Simulation summary

| Crystal | Symmetry | System | expt. | Theory | Remark | Calculated VBM–CBM gap [eV] |
|---|---|---|---|---|---|---|
| β-AuMn | - | - | AuMn (phase not stated): band gap 0 eV (metallic, no gap) | rVV10 | not the ground state | 0.0 |
| GeSi2O6 | C222 | - | - | AM05+U | - | 4.8 |
| RbAu₃Se₂ | P3̄m1 | - | - | HSE06@PBE | - | 2.3 |
| BaSnZr₂O₆ | P4/mmm | - | - | HSE06@PBE | - | 4.3 |
| NaLaZr₂O₆ | I4̄2m | - | - | HSE06@PBE | - | 5.7 |
| quartz-type BPO4 | P3121 | - | - | PBE0@PBE | - | 10.3 |
| β-InSe | - | biaxially strained by +1.6% in the (0001) plane, cell otherwise fixed | unstrained InSe (P63/mmc): band gap 1.27 eV (300 K, optical absorption) | PBE+D3 | - | 0.0 |
| Pt₃TeSe₅ | P3m1 | biaxial ε_∥ = +3%, (0001) plane | - | DFT-PBE | - | 0.0 |
| CrAlO2Cl2 | Pmm2 | +3% uniaxial strain along [010] | - | DFT-PBE | - | 1.2 |
| Li₂LuInO₄ | I4̄m2 | cell parameters taken from Li₂ScInO₄ | - | DFT-PBEsol | doubtful | 2.6 |
| Sn₂STe | Pm | - | - | r2SCAN+rVV10 | - | 0.0 |
| stannite Cu₂CdSnSe₄ | - | biaxially strained by +1% in the (001) plane, cell otherwise fixed | unstrained Cu2CdSnSe4 (tetragonal, I-42m): band gap 0.96 eV | PW91 | - | 0.0 |
| Pb₂HfTiO₆ | Pmm2 | biaxial ε_∥ = +1%, (001) plane | - | DFT-HSE06 | - | 3.6 |
| Ge₉Si | I4̄m2 | - | - | DFT-HSE06 | doubtful: the step to a band edge, which was taken from another method's bands, may not hold here | 0.9 |
| wurtzite ZnS | P63mc | - | band gap 3.91 eV (2H, 2 K, gap at Gamma) | r2SCAN+D4 | - | 2.8 |
| gamma-GaSe | R3m | - | band gap 2.1 eV (Photoluminescence) | PBE+D3(BJ) | - | 0.8 |